DFT results

Q: What does PET-OMAD-S (machine-learned potential) give for Ta₂PtPd₄ (space group C2/m)?
A: The formation energy from the elements is -0.56 eV/atom.

Q: What does GGA-PBEsol give for TiTaNb (space group I4mm)?
A: The formation energy from the elements is 0.05 eV/atom.

Task: estimate the optB88-vdW result for Pb₃Sn₂SeTe₄ (space group I4/mmm) (remark: doubtful: it includes the strain energy of another functional's geometry).
Answer: formation energy from the elements -0.43 eV/atom

Q: What does optB86b-vdW give for β-PbO₂ (space group P4₂/mnm) (remark: doubtful: it includes the strain energy of another functional's geometry)?
A: The formation energy from the elements is -1.04 eV/atom.
In the lab, it shows a formation enthalpy of -277 kJ/mol (tetragonal).

Q: What does WC give for SrH₄N₂ (space group I4₁/amd) (remark: doubtful: it includes the strain energy of another functional's geometry)?
A: The formation energy from the elements is -0.63 eV/atom.
Experiment gives SrH4N2 (I41/amd) a formation enthalpy of -83.2 kcal/mol, or -0.515 eV/atom (298 K).

Task: estimate the LDA result for ordered Mg₀.₄Zn₀.₆S₀.₂Te₀.₈ (space group R3m).
Answer: formation energy from the elements -0.59 eV/atom

Task: estimate the LDA result for RhIr₂Te₆ (space group C2/m).
Answer: formation energy from the elements -0.20 eV/atom

Q: What does LDA give for Sb₂OSTe (space group C2/m) (remark: doubtful: it includes the strain energy of another functional's geometry)?
A: The formation energy from the elements is -0.64 eV/atom.

Task: estimate the r²SCAN result for ordered Cu₂Zn₀.₅Cd₀.₅GeSe₄ (space group Amm2).
Answer: formation energy from the elements -0.42 eV/atom

Task: estimate the HSE result for marcasite-type NiSe₂ (space group Pnnm) (remark: doubtful: it includes the strain energy of another functional's geometry).
Answer: formation energy from the elements -0.20 eV/atom
As measured, NiSe2 (Pa-3) has a formation enthalpy of -108.9 kJ/mol (298 K, quoted from Gmelin's Handbook of Inorganic Chemistry).

Q: What does SG4 give for Pd3Ge (space group Pnma) (remark: doubtful: it includes the strain energy of another functional's geometry)?
A: The formation energy from the elements is -0.48 eV/atom.

Task: estimate the GGA-PBEsol result for TaTi₃Mo₂Pt₂ (space group I4mm).
Answer: formation energy from the elements -0.57 eV/atom

Task: estimate the HSE result for TaW₂Mo (space group P4mm) (remark: doubtful: it includes the strain energy of another functional's geometry).
Answer: formation energy from the elements -0.12 eV/atom

Task: estimate the GGA-PBEsol result for RbAgPtF₆ (space group P312).
Answer: formation energy from the elements -1.68 eV/atom

Q: What does HSE give for Rh₂Zn (space group I4/mmm) (remark: doubtful: it includes the strain energy of another functional's geometry)?
A: The formation energy from the elements is -0.24 eV/atom.

Q: What does HSE give for CaAg₂Zn₂ (space group I4/mmm) (remark: doubtful: it includes the strain energy of another functional's geometry)?
A: The formation energy from the elements is -0.17 eV/atom.

Q: What does LDA give for a 2D slab of FeCuO (space group P4/nmm) (1L nanosheet) (remark: not the ground state; doubtful)?
A: The formation energy from the elements is -0.58 eV/atom.

Q: What does r²SCAN give for MoBiF6 (space group R-3)?
A: The formation energy from the elements is -2.55 eV/atom.

Task: estimate the r²SCAN result for Hf3TaSiC (space group Aem2).
Answer: formation energy from the elements -0.46 eV/atom

Task: estimate the SevenNet-l3i5 (machine-learned potential) result for BaCdO₂ (space group Pnma).
Answer: formation energy from the elements -1.81 eV/atom

Task: estimate the GGA-PBEsol result for LiZrRhSn (space group F4̄3m).
Answer: formation energy from the elements -0.81 eV/atom

Q: What does rev-vdW-DF2 give for ordered Zr₀.₇₅Ti₀.₂₅Se₃ (space group Cm)?
A: The formation energy from the elements is -1.03 eV/atom.

Task: estimate the PET-OMAD-S (machine-learned potential) result for Ca₃Zn₂Ge₄ (space group C2/m).
Answer: formation energy from the elements -0.54 eV/atom

Q: What does r²SCAN give for In₃Ga₃P₂Sb₄ (space group C222)?
A: The formation energy from the elements is -0.23 eV/atom.